Calculated properties

In the lab, unstrained Cl4OW (I4) shows a volume of 23.94 Å³/atom (diffraction).
Task: estimate the r2SCAN+rVV10 result for Cl₄OW in I4 (+1% biaxial strain in the (001) plane).
Answer: V/N 24 Å³ per atom

Task: estimate the HSE06 result for Cu₂PtTi in P4/mmm (remark: without LO-TO splitting).
Answer: highest Γ-point phonon frequency 234 1/cm